Simulation summary

DFT (LDA) predicts that Yᵢ⁰ in Mg₃Y₃PdAuCu in #143 (27-atom cell) (remark: doubtful: a label or description may not fit the structure that was computed) has a density of states within about 0.4 eV of the Fermi energy of 0.709 states/eV per atom.
DFT-PBEsol gives Ge(Sb) (4-fold site) in Sr₂Ir₄InSb₃ in #21 (1 in 9) a density of states within about 0.4 eV of the Fermi energy of 0.553 states/eV per atom.
DFT-PBEsol predicts that Sr2PbO4-type manganese orthogermanate(010) surface (9.3 Å film) (remark: not the ground state) has a surface energy γ of 0.9 J m-2.
DFT-r2SCAN predicts that Ca₂Pd₆Ga in #12 has an elastic Debye temperature θD of 267.6 K.
DFT-PBEsol predicts that YWO₄ in #65 has a softest optical mode frequency at q = 0 (negative if unstable) of 31.66 cm⁻¹.
DSH predicts that Cd(Ni) in hexagonal perovskite barium nickelate (1 in 6) has a computed E_gap (HOMO-LUMO) of 1.353 eV, a net spin magnetisation per cell of 2 Bohr magnetons and a maximum site-projected spin moment of 1.038 Bohr magnetons.
DFT-PBEsol predicts that Ti(Ta)⁰ in TiTaCo₄Pt₂ in #25 (32-atom cell) has a density of states within about 0.4 eV of the Fermi energy of 0.836 states/eV per atom, a spin polarisation in the vicinity of the Fermi level of -41.89 %, a net spin magnetisation per cell of 10.6 Bohr magnetons and a maximum site-projected spin moment of 1.117 Bohr magnetons.
Experiment gives Cs2Li2SiO4 (P-1) a = 5.581 Å (powder, Guinier-Simon X-ray diffraction, on the paper's own axes). DFT-r2SCAN predicts that Cs2Li2SiO4 in P-1 has a density of 4.296 g cm⁻³, a mean NN distance of 1.998 Å, an a of 5.558 Å, a b-axis lattice constant of 5.753 Å, a unit cell dimension c of 9.294 Å and an average distance between Cs and its 5 nearest neighbours of 3.088 Å.